Comparing methods with experiment: lattice constant a

cubic perovskite RbMnF3
- lab: 4.25 Å (cubic, X-ray diffraction)
- lab: 4.24 Å (cubic perovskite, 300 K, X-ray diffraction)
- calculated, LDA: 4.138 Å

Hf3Nb2Ga3 (P63/mcm)
- lab: 7.879 Å (diffraction)
- calculated, LDA: 7.777 Å

CeSbTe (P4/nmm)
- lab: 4.37 Å (diffraction)
- calculated, PBEsol: 4.318 Å

Sb4Te3 (R-3m)
- lab: 4.275 Å (293 K, diffraction)
- calculated, r2SCAN+D3(BJ): 4.3 Å
- calculated, r2SCAN+rVV10: 4.301 Å
- calculated, rVV10: 4.405 Å

B2 TiZn (Pm-3m)
- lab: 3.146 Å (B2 (CsCl type))
- calculated, r2SCAN: 3.124 Å
- calculated, PBEsol: 3.099 Å
- calculated, PBE: 3.145 Å

antiperovskite Li3OBr (Pm-3m)
- lab: 4.02 Å (antiperovskite)
- calculated, PBEsol: 3.936 Å
- calculated, r2SCAN: 3.953 Å

Sr2RuH6 (Fm-3m)
- lab: 7.6 Å (fluorite-type metal lattice, X-ray powder diffraction)
- calculated, PBEsol: 7.525 Å
- calculated, r2SCAN: 7.591 Å
- calculated, HSE06: 7.58 Å

AgMnF3 (Pm-3m)
- lab: 4.03 Å (cubic perovskite)
- calculated, r2SCAN: 4.095 Å